DFT results

- SrGaSb (P3m1): PET-OMAD-S (machine-learned potential) ΔEf -0.6 eV/atom
- D03 GaMn3 (Fm-3m): r2SCAN (remark: not the ground state; doubtful) density 7.422 g/cm^3, mean nearest-neighbour distance 2.573 angstrom, unit-cell parameter a 5.943 angstrom, mean distance d_avg of the 8 nearest atoms from the Mn site 2.573 angstrom [measured: GaMn3 (D0_3, Fm-3m): a = 5.91 Å (cubic, out-of-plane parameter, film on V (001)); GaMn3 (tetragonal, I4/mmm): density = 7184 kg/m³ (300 K, from X-ray cell)]
- Ta3W5 (Im-3m): LDA theoretical bandgap 0.0 eV
- PtPbAsO6 (P312): HSE03 C33 132.9 GPa, C44 57.28 GPa, Poisson's ratio (Voigt–Reuss–Hill average) 0.285, vL (polycrystal) 5.036 km s⁻¹, polycrystalline shear wave velocity 2.760 km s⁻¹, elastic Debye temperature θD 396.6 K
- Cd4BeSSe4 (R3m): r2SCAN low-frequency dielectric constant 10
- ordered Hf0.25Zr0.75Au2 (Immm): PBEsol (remark: without LO-TO splitting) highest phonon wavenumber at q = 0 (without LO–TO splitting) 203 cm^-1
- Ca4GeSe5 (I4): PBEsol unit-cell parameter a 9.219 angstrom, c-axis length 5.831 angstrom, density 4.207 g/cm^3, mean nearest-neighbour distance 2.836 angstrom
- ZnSrO2 (R-3m): HSE06 theoretical direct band gap 4.419 eV [measured: ZnSrO2 (Pnma): band gap = 3.95 eV (nanostructure, optical absorption edge)]
- AlIrCoTi (Pmmm), in the unit cell of TiCoNiAl: PBEsol net spin moment 0.1 Bohr magnetons per atom
- Bi2Eu3 (P-3m1): HSE06 bulk modulus B 29 GPa
- ordered Sn0.25Si0.25Ge0.5 (Pm): LDA (remark: doubtful: it includes the strain energy of another functional's geometry) ΔEf 0.1 eV/atom
- CdSiN2 (I-42d), (001) plane strained biaxially by -2.25%: r2SCAN theoretical bandgap 2.2 eV
- FeKCsGeTe4 (I222): r2SCAN volume per atom 36 Å³/atom
- GaAlLa2O6 (R-3): r2SCAN (remark: without LO-TO splitting) highest phonon wavenumber at q = 0 (without LO–TO splitting) 746 cm^-1
- Ta2RhCo (P4/mmm): HSE06 (remark: without LO-TO splitting) highest phonon wavenumber at q = 0 (without LO–TO splitting) 205 cm^-1
- half-Heusler BiRhZr, (001) plane strained biaxially by -2%: r2SCAN volume per atom 21 Å³/atom
- ZrSi3C4 (Amm2): LC-ωPBE theoretical direct band gap 7.358 eV
- Zn3Rh6NbHf2 (Immm), [010] axis strained uniaxially by -1.5%: PBEsol DOS within ~0.4 eV of EF 0.447 states/eV per atom, energy difference ΔE with respect to the unstrained lattice 0.916 meV per atom, axial stress under uniaxial loading (tensile positive) -1.494 GPa
- Pd5Zr (Cmmm): LDA ΔEf -0.6 eV/atom
- Sc6In4AlGa (I4/mmm): r2SCAN DOS within ~0.4 eV of EF 0.770 states/eV per atom, maximum zone-centre vibrational frequency of the computational cell 301.9 cm^-1, Sc3In2Al–Sc3In2Ga mixing energy (P4/mmm endmembers as reference) 3.918 meV per atom
- ordered Ga0.75Al0.25P (P-4m2), (001) plane strained biaxially by +1.5%: PBEsol volume per atom 20 Å³/atom
- rhombohedral FeBiO3 (R3c), (0001) plane strained biaxially by -1%: PBEsol highest spin magnetic moment among all atomic sites 3.502 μB, energy difference ΔE with respect to the unstrained lattice 2.361 meV per atom, ⟨σ∥⟩ (tension positive) -3.151 GPa [measured: unstrained FeBiO3 (R3c): ordered moment = 3.75 μB (for Fe)]
- RhCoAs2 (Pmn21): HSE06 DOS within ~0.4 eV of EF 0.336 states/eV per atom, G_VRH 76.16 GPa, E_Hill 199.5 GPa, maximum zone-centre vibrational frequency of the computational cell 312.3 cm^-1, RhAs–CoAs mixing energy (Pnma endmembers as reference) 43.84 meV per atom, Poisson's ratio (Voigt–Reuss–Hill average) 0.310
- PbSnSr2Si (Pm), (010)-plane biaxial strain: +2.4%, cell clamped out of plane: HSE06 lowest Γ-point phonon frequency excluding acoustic modes (imaginary reported as negative) 48.42 cm^-1
- MgRbH2F (P4/mmm), +2.25% strain along [110], no Poisson relaxation: SOGGA11 energy difference ΔE with respect to the unstrained lattice 1.055 meV per atom, axial stress under uniaxial loading (tensile positive) 1.307 GPa
- ordered Mg0.5Cd0.5Sc (Fm-3m): PBEsol volume per atom 22 Å³/atom
- HgPb2MgTe4 (Pm): PET-OMat-S (machine-learned potential) (remark: without LO-TO splitting) highest phonon wavenumber at q = 0 (without LO–TO splitting) 232 cm^-1
- GeS2 (P42/nmc): MACE-MPA-0+D3(BJ) (machine-learned potential) volume per atom 22 Å³/atom [measured: GeS2 (I-42d): volume = 22.88 Å³/atom (diffraction)]
- Au6TeO6 (R-3): PBEsol volume per atom 15 Å³/atom
- NbBiBa2O6 (R-3): PBEsol (remark: doubtful: two programs disagree under PBEsol) low-frequency dielectric constant 183
- LuO2 (P-1), in the unit cell of YO2: MS-B86bl DOS within ~0.2 eV of EF 0.451 states/eV per atom
- Hf2RhAu3 (P4mm), +1% uniaxial strain along [110]: PBEsol (remark: without LO-TO splitting) highest phonon wavenumber at q = 0 (without LO–TO splitting) 170 cm^-1